DFT results

Formula & Symmetry & Case & measured & Method & Remark & Result \\
\hline
silver(III) oxide & No. 43 & - & - & HSE06 & - & calculated maximum gap around the Fermi energy 1.779 eV; calculated HOMO-LUMO gap 1.779 eV \\
Au₃Cu₂ & No. 139 & (110)-oriented surface, film 8.0 angstroms in thickness & - & HSE06 & - & electron work function 4.82 eV \\
Ge₈SSe₂Te₅ & No. 6 & neutral S on the Se site (6-fold site), periodic cell with 32 atoms & - & HSE06 & - & mean outward displacement of first-shell atoms from the defect site -0.033 angstrom; maximum change in position of a host atom 0.074 angstrom \\
Sn₂InSbSe₅ & No. 4 & Tl atom occupying a Sn lattice site (2-fold site), 1 in every 8 substituted & - & r2SCAN+rVV10 & - & lattice parameter along the a axis 4.080 angstrom; cell length b 13.21 angstrom; c lattice constant 9.396 angstrom; doped-site bond distance d_avg, averaged over the 2 nearest neighbours 3.160 angstrom; relative change in mean atomic volume 0.217 % \\
Pt₂Ni₂Cu₂Al₉ & No. 164 & Ga atom occupying an Al lattice site (next to 6 Ni), 1 in every 27 substituted & - & r2SCAN+SOC & - & DOS within ~0.4 eV of E_F 0.197 states/eV per atom \\
Zn₂CdO₃ & No. 36 & (110)-oriented surface, film 10.1 angstroms in thickness & - & HSE06@PBE & - & calculated E_g (direct) 2.278 eV \\
NaH₂S₂O₄ & No. 5 & Br atom occupying a S lattice site (3-fold site), 1 in every 8 substituted & - & r2SCAN & - & lattice parameter along the a axis 14.89 angstrom; cell length b 6.531 angstrom; c lattice constant 5.469 angstrom; doped-site bond distance d_avg, averaged over the 3 nearest neighbours 1.656 angstrom; relative change in mean atomic volume 6.282 % \\
TlOCl & - & I substituting for Cl in a sheet, 1 in 8 & - & r2SCAN+rVV10 & - & calculated maximum gap around the Fermi energy 1.450 eV; calculated HOMO-LUMO gap 1.450 eV \\
RhPd2In6 & P-3m1 & (0001) surface, 10.8 Å film & - & PBEsol & - & electron work function 3.96 eV \\
In₅NAs₃Sb & No. 8 & - & - & PET-OMAD-S (machine-learned potential) & - & isotropic aggregate V_S 2.036 km/s; Debye temperature from elastic constants 228.4 K \\
PdAu₂Ag₅ & No. 55 & Ni atom occupying an Ag lattice site (site 1 of 3), Ni doping level: 10% & - & r2SCAN & - & lattice parameter along the a axis 5.728 angstrom; cell length b 11.48 angstrom; c lattice constant 4.028 angstrom; doped-site bond distance d_avg, averaged over the 12 nearest neighbours 2.820 angstrom; relative change in mean atomic volume -2.489 % \\
SrYZn₂Ga₂ & No. 164 & (112̄0)-oriented surface, film 6.7 angstroms in thickness & - & HISS & - & electron work function 4.00 eV \\
Mg₃Rh₃In & No. 166 & - & - & SCAN+rVV10 & - & DOS within ~0.4 eV of E_F 0.293 states/eV per atom \\
macedonite (lead titanate) & - & vanadium atom occupying a Ti lattice site, 1 in every 8 substituted & - & HSE06 & - & calculated maximum gap around the Fermi energy 3.247 eV; calculated HOMO-LUMO gap 3.247 eV; total spin moment per cell 1 μ_B; largest single-site spin moment (m_max) 0.773 μ_B \\
Sc₅Zn₄Al & No. 123 & (101)-oriented surface, film 9.7 angstroms in thickness & - & r2SCAN & - & electron work function 3.65 eV \\
Hf₂Nb₂C₃ & No. 2 & neutral Hf self-interstitial, periodic cell with 35 atoms & - & r2SCAN & - & maximum change in position of a host atom 3.259 angstrom \\
AlSb & Cm & - & AlSb (F-43m): formation enthalpy = -50.4 kJ/mol (298 K, tabulated standard enthalpy) & TM & doubtful: it includes the strain energy of another functional's geometry & formation energy 0.16 eV atom⁻¹ \\
Ru₂CuAl₃ & No. 51 & - & - & PBEsol & - & formation energy -0.55 eV atom⁻¹ \\
BaRh₂In & No. 166 & (112̄0)-oriented surface, film 11.5 angstroms in thickness & - & r2SCAN & - & mean distance to the closest neighbouring atom 2.690 angstrom; slab thickness d between the centres of the outermost atoms 9.745 angstrom; min. internuclear distance 2.563 angstrom \\
SnHfSe3 & P21/m & sheet, 1 layer & - & HSE06 & - & calculated band gap E_g 0.65 eV \\
Ag₃InTiSe₄ & No. 215 & neutral Ag on the Ti site, periodic cell with 36 atoms & - & PBEsol & - & total spin moment per cell 3.001 μ_B; largest single-site spin moment (m_max) 0.193 μ_B \\
ruthenium dioxide & No. 205 & - & - & r2SCAN & - & DOS within ~0.4 eV of E_F 0.519 states/eV per atom \\
Ta9Re2Si16 & P1 & far pair & - & PET-OMAD-S (machine-learned potential) & - & pair binding energy (negative = bound) -0.119 eV \\
TiIr2In & P4/mmm & - & - & r2SCAN & - & formation energy -0.64 eV atom⁻¹ \\